Calculated properties

ordered Al0.5Ga0.5Se [Cm, no. 8]
functional: TASK
remark: doubtful
conduction-band effective mass: 0.50 m_0

Zn3CdSe4 [Cm]
functional: HSE06
ΔEf: -0.83 eV per atom

InGa6N7 [R3m], -1.5% uniaxial strain along [1-100]
functional: r2SCAN
conduction-band effective mass: 0.15 m_0

PuI3, sheet
functional: PBEsol+SOC
remark: doubtful
electron work function: 4.98 eV

SnV2S6 [C2/m], spins alternating (010) planes
functional: OFR2
largest local spin magnetic moment μ_spin: 0.717 Bohr magnetons

ordered BaMg0.5Hg0.5As2 [I-4m2, no. 119]
functional: rVV10
remark: doubtful: it includes the strain energy of another functional's geometry
ΔEf: -0.66 eV per atom

Cr3Nb7 [C2/m, no. 12]
functional: HISS
calculated bandgap: 0.00 eV

C18H10Cl2O2S2 [P-1, no. 2]
functional: r2SCAN+D3(BJ)
atomic volume: 11.0 Å3/atom
experiment: volume 11.20 Å³/atom (130 K, diffraction)

Ti2ZnO [Cmcm, no. 63]
functional: SevenNet-l3i5 (machine-learned potential)
atomic volume: 13.1 Å3/atom

HfMnIr2Co2Ga2 [P-4m2]
functional: LDA
net spin moment: 0.57 μB per atom

HfTiVSe6 [Cm, no. 8]
functional: rev-vdW-DF2
mean density of states in a window of roughly ±0.2 eV centred on EF: 0.534 states/eV per atom
spin polarization P close to the Fermi level: 65.05 %
largest local spin magnetic moment μ_spin: 1.101 Bohr magnetons

ordered La2GeS0.5Se0.5 [Cmmm, no. 65]
functional: PET-OMAD-S (machine-learned potential)
atomic volume: 28.0 Å3/atom

CsMg4N2As [P4/mmm, no. 123]
functional: LDA
remark: doubtful: it includes the strain energy of another functional's geometry
ΔEf: -0.67 eV per atom

AgCu [P4/mmm], +2% uniaxial strain along [100], other dimensions held
functional: LAK
remark: doubtful
average electron speed at the Fermi level: 12.56 10⁵ m/s

TaCu [Pm-3m, no. 221]
functional: PBEsol
remark: without LO-TO splitting
maximum zone-center phonon frequency (no LO-TO splitting): 152 cm⁻¹

Cu2HgSnS4 [I-42m, no. 121], uniaxial strain ε = -1.5% along [100]
functional: PET-OMAD-S (machine-learned potential)
atomic volume: 20.8 Å3/atom

Ba2PdO2F2 [I4/mmm, no. 139]
functional: r2SCAN
a: 4.158 Å
c-axis lattice parameter: 14.02 Å
mass density: 6.181 g/cm^3
average nearest-neighbor distance: 2.395 Å
experiment: a = 4.14, c = 14.046 Å (diffraction)

V2Sn2S7Se [P3m1], at 1 GPa
functional: rVV10
atomic volume: 20.8 Å3/atom

Cs2SnPbSe6 [P1, no. 1], (001) in-plane biaxial strain of -1%
functional: r2SCAN
atomic volume: 36.5 Å3/atom

Au6InSb [I4/mmm]
functional: PBEsol
a: 5.130 Å
c-axis lattice parameter: 11.35 Å
mass density: 15.77 g/cm^3
average nearest-neighbor distance: 2.796 Å

ordered Mg0.25Cd0.75HfN2 [C2, no. 5], at the lattice parameters of MgZn3Hf4N8
functional: RS-DDH
calculated minimum vertical band gap: 3.404 eV

Rb2VF4 [I4/mmm, no. 139], spin spiral, turn angle 120°
functional: PBEsol
net spin moment: 0.00 μB per atom

KZnInCl6 [P312, no. 149]
functional: PBEsol
mass density: 2.920 g/cm^3
average nearest-neighbor distance: 2.531 Å
a: 6.424 Å
c-axis lattice parameter: 6.876 Å
K-site bond length averaged over the 6 nearest neighbours: 3.111 Å

Ti3PtAu2 [P4/mmm, no. 123], at the lattice parameters of Sc3PtAu2
functional: PBEsol+DMFT
calculated bandgap: 0.00 eV

Y5AgSe8 [I-4]
functional: PBEsol
calculated bandgap: 1.40 eV

B5P2AsSb2 [C2, no. 5]
functional: r2SCAN
atomic volume: 14.4 Å3/atom

ordered Mg0.25Cd0.25Hg0.5Se [P3m1, no. 156]
functional: optB88-vdW
calculated bandgap: 0.00 eV

Ba3HfZr2Sb6 [C2/m, no. 12]
functional: r2SCAN
mass density: 6.389 g/cm^3
average nearest-neighbor distance: 3.087 Å
a: 7.579 Å
cell length b: 13.13 Å
c-axis lattice parameter: 8.251 Å
β angle of the conventional unit cell: 107.8 deg

HfAgF6 [R-3, no. 148]
functional: PBEsol
remark: doubtful: it relaxed to a cell whose proportions differ from the given one's by over 8%
mean density of states in a window of roughly ±0.2 eV centred on EF: 0.816 states/eV per atom

VZnGa [P63/mmc]
functional: PBEsol+D3(BJ)-ATM
net spin moment: 0.33 μB per atom

LiHg2TlS4 [I-42m, no. 121]
functional: r2SCAN
calculated minimum vertical band gap: 0.804 eV

La2Mn2O5 [Pbam, no. 55]
functional: r2SCAN
mass density: 6.713 g/cm^3
average nearest-neighbor distance: 2.083 Å
a: 5.427 Å
cell length b: 10.77 Å
c-axis lattice parameter: 3.958 Å
Mn-site bond length averaged over the 4 nearest neighbours: 1.982 Å